DFT results

crystal; space group; case; measured; theory; remark; result
LiAuO (lithium gold oxide); I4/mmm; Pb_Li defect, 25% Pb-doped; -; DFT (PBE); -; "theoretical widest band gap in the vicinity of the Fermi level 0.635 eV; theoretical E_gap (HOMO-LUMO) 0.000 eV"
Ge2Si; P3m1; -; -; r2SCAN meta-GGA; -; "theoretical widest band gap in the vicinity of the Fermi level 0.772 eV; theoretical E_gap (HOMO-LUMO) 0.772 eV"
NaZnAs (sodium zinc arsenide); P4/nmm; neutral V_Zn defect, 24 atoms per supercell; -; DFT (PBEsol); -; "theoretical widest band gap in the vicinity of the Fermi level 0.433 eV; theoretical E_gap (HOMO-LUMO) 0.000 eV"
GaZnPS; R3m; Se_S defect, substitution level 1/7; -; HSE06@PBE; -; "theoretical widest band gap in the vicinity of the Fermi level 2.711 eV; theoretical E_gap (HOMO-LUMO) 2.711 eV"
C; I41/amd; -1% biaxial strain in the (001) plane; unstrained C (phase not stated): band gap 5.5 eV (indirect); non-SCC DFTB (tight binding); -; "theoretical widest band gap in the vicinity of the Fermi level 7.708 eV; theoretical E_gap (HOMO-LUMO) 7.708 eV"
CoCl2 (cobalt chloride); -; neutral V_Cl defect in a sheet, 36 atoms per supercell; -; DFT (PBE); -; "theoretical widest band gap in the vicinity of the Fermi level 0.287 eV; theoretical E_gap (HOMO-LUMO) 0.000 eV"
RbInS2 (rubidium indium sulfide); I4/mcm; neutral In_i defect, 32 atoms per supercell; -; AM05; -; "theoretical widest band gap in the vicinity of the Fermi level 1.257 eV; theoretical E_gap (HOMO-LUMO) 0.000 eV"
pyrargyrite (Ag3SbS3); -; Bi_Sb defect, substitution level 1/4; undoped Ag3SbS3 (pyrargyrite, R3c): band gap 1.84 eV (powder, diffuse reflectance spectroscopy); PBE0@PBE; -; "theoretical widest band gap in the vicinity of the Fermi level 1.891 eV; theoretical E_gap (HOMO-LUMO) 1.891 eV"
YBiO4 (yttrium bismuth oxide); I41/amd; -; -; HSE06@PBE; doubtful; theoretical widest band gap in the vicinity of the Fermi level 2.532 eV
vacancy-ordered double perovskite SnCs2Br6; -; -; -; HSE06@PBE; -; "theoretical widest band gap in the vicinity of the Fermi level 2.425 eV; theoretical E_gap (HOMO-LUMO) 2.370 eV"
vacancy-ordered double perovskite Rb2SnBr6; Fm-3m; Cs substituting for Rb, 1 in 8; -; HSE06 hybrid DFT; doubtful; theoretical widest band gap in the vicinity of the Fermi level 2.393 eV
GaAlO3 (gallium aluminum oxide); R32; neutral V_O defect (site 2 of 2), 40 atoms per supercell; GaAlO3 (alloy, R-3c): band gap 6.45 eV (film, XPS energy-loss onset); HSE06@PBE; -; "theoretical widest band gap in the vicinity of the Fermi level 4.174 eV; theoretical E_gap (HOMO-LUMO) 4.174 eV"
Ga5PAs4; Cm; neutral V_As defect (site 1 of 4), 30 atoms per supercell; undoped Ga5PAs4 (alloy, F-43m): band gap 1.62 eV (300 K); r2SCAN meta-GGA; doubtful; theoretical widest band gap in the vicinity of the Fermi level 0.320 eV
GaAl2P3 (gallium aluminum phosphide); Imm2; biaxially strained by -2% in the (100) plane ({110} in cubic notation); -; DFT (PBEsol); -; "theoretical widest band gap in the vicinity of the Fermi level 1.136 eV; theoretical E_gap (HOMO-LUMO) 1.136 eV"
Al4Ga2As3Sb3; Cm; Se_Sb defect (site 1 of 3), 16.7% Se-doped; -; r2SCAN meta-GGA; -; "theoretical widest band gap in the vicinity of the Fermi level 0.748 eV; theoretical E_gap (HOMO-LUMO) 0.000 eV"
Cd2ZnS3; P3m1; Mg substituting for Cd (site 1 of 2), 1 in 8; -; HSE06@PBE; -; "theoretical widest band gap in the vicinity of the Fermi level 2.269 eV; theoretical E_gap (HOMO-LUMO) 2.269 eV"
HfZrO4 (hafnium zirconium oxide); P-421m; -; -; HSE06 hybrid DFT; -; "theoretical widest band gap in the vicinity of the Fermi level 5.476 eV; theoretical E_gap (HOMO-LUMO) 5.476 eV"
MgZnO2; Pm; N substituting for O (site 6 of 8), 12.5% N; Mg0.5Zn0.5O (alloy): band gap 4.5 eV (film, metastable solid solution); HSE06 hybrid DFT; -; "theoretical widest band gap in the vicinity of the Fermi level 1.328 eV; theoretical E_gap (HOMO-LUMO) 0.000 eV; total spin magnetic moment of the cell 1 μ_B; maximum local spin moment 0.616 μ_B"
HfSSe; P3m1; Zr substituting for Hf (site 4 of 5), 1 in 15; -; HSE06@PBE; -; "theoretical widest band gap in the vicinity of the Fermi level 0.901 eV; theoretical E_gap (HOMO-LUMO) 0.901 eV"
SnSi4C5; I-4; neutral Si vacancy, 30-atom cell; -; HSE06 hybrid DFT; doubtful; theoretical widest band gap in the vicinity of the Fermi level 1.143 eV
ZnLa2TiO6; R-3; neutral O vacancy, 30-atom cell; undoped ZnLa2TiO6 (P21/c): band gap 3.9 eV (powder, diffuse reflectance); HSE06 hybrid DFT; -; "theoretical widest band gap in the vicinity of the Fermi level 2.288 eV; theoretical E_gap (HOMO-LUMO) 2.288 eV"
Al6GaPAs6; P1; neutral V_Al defect (site 6 of 6), 28 atoms per supercell; -; DFT (PBEsol); -; "theoretical widest band gap in the vicinity of the Fermi level 1.074 eV; theoretical E_gap (HOMO-LUMO) 0.000 eV"
AlF3 (aluminum fluoride); Pm-3m; -; AlF3 (R-3c): band gap 11.0 eV (approximate value); HSE06@PBE; -; "theoretical widest band gap in the vicinity of the Fermi level 9.757 eV; theoretical E_gap (HOMO-LUMO) 9.757 eV"
InGaAl2Se6 (indium gallium aluminum selenide); P1; neutral V_Se defect (site 5 of 6), 30 atoms per supercell; -; HSE06 hybrid DFT; -; "theoretical widest band gap in the vicinity of the Fermi level 1.686 eV; theoretical E_gap (HOMO-LUMO) 1.686 eV"